When V₂MoFe (F4̄3m) is calculated with mBEEF (remark: doubtful), the cell volume per atom is 13.5 A^3/atom. We ran PET-OMat-S (machine-learned potential) on ZrAlSb₂ (Amm2) and found that its cell volume per atom is 23.1 A^3/atom. When ordered BeCdSe₁.₅Te₀.₅ (Pm) is calculated with DFT (PBEsol), the cell volume per atom is 23.5 A^3/atom. We ran rev-vdW-DF2 on K₂MgGeSe₂S₂ (C2) and found that its cell volume per atom is 25.2 A^3/atom. We ran r²SCAN+SOC on Zr₂TaC₂ (C2/c) and found that its cell volume per atom is 14.8 A^3/atom. When WAg₃ (Pmmm) is calculated with DFT (r2SCAN), the cell volume per atom is 16.8 A^3/atom. When YCuOTe (P4/nmm) is calculated with DFT-LDA, the cell volume per atom is 17.3 A^3/atom. When cubic perovskite CaNbO3 (Pm-3m) is calculated with DFT (r2SCAN), the cell volume per atom is 12.8 A^3/atom. When CaCu₄Sn (F4̄3m) is calculated with MACE-MPA-0 (machine-learned potential), the cell volume per atom is 16.0 A^3/atom. We ran AM05 on cubic calcium fluoride and found that its cell volume per atom is 13.4 A^3/atom. Measurements on it find a volume of 13.58 Å³/atom (diffraction). When Al3GaSb2Bi2 (Fmm2) (-1% uniaxial strain along [010]) is calculated with PBEsol+D3(BJ), the cell volume per atom is 29.2 A^3/atom. When CdLa₂SiO₆ (R3̄) is calculated with DFT (PBEsol), the cell volume per atom is 12.2 A^3/atom. We ran DFT (r2SCAN) on ordered CsAgSe₀.₅Te₀.₅ (P4mm) and found that its cell volume per atom is 33.4 A^3/atom. When Tl₂CuSbS₄ (I4̄2m) is calculated with DFT (PBEsol), the cell volume per atom is 26.8 A^3/atom. When SbAsTe₃ (Cm) is calculated with HSE06+D3(BJ), the cell volume per atom is 28.6 A^3/atom. When GaAl₂PAs₂ (P3m1) ((0001) biaxial strain, ε = +1.2%) is calculated with ωB97X, the cell volume per atom is 22.4 A^3/atom. When wurtzite AlAs (P63mc) is calculated with PET-OMat-S+D3(BJ) (machine-learned potential), the cell volume per atom is 22.8 A^3/atom. As measured, AlAs (F-43m) has a volume of 22.67 Å³/atom (diffraction). When anatase titanium dioxide (+1.6% axial strain in the [001] direction) is calculated with DFT (PBEsol), the cell volume per atom is 11.4 A^3/atom. As measured, unstrained TiO2 (I41/amd) has a volume of 11.17 Å³/atom (diffraction). When zinc-blende indium phosphide is calculated with WC, the cell volume per atom is 25.4 A^3/atom. Experimentally, it has a volume of 25.03 Å³/atom (diffraction). We ran DFT (r2SCAN) on ordered Ta₀.₅Nb₁.₅Ni (Amm2) ((100) biaxial strain, ε = -2.4%) and found that its cell volume per atom is 15.3 A^3/atom. We ran optB86b-vdW on MoN2 (P-6m2) and found that its cell volume per atom is 9.5 A^3/atom. When Ti₅Cu (Cmmm) is calculated with DFT (PBEsol), the cell volume per atom is 15.6 A^3/atom. When PbTi₂O₅ (C2) is calculated with DFT (r2SCAN), the cell volume per atom is 12.4 A^3/atom. We ran DFT (PBEsol) on HfNbSi₂C₄ (P3m1) and found that its cell volume per atom is 12.5 A^3/atom.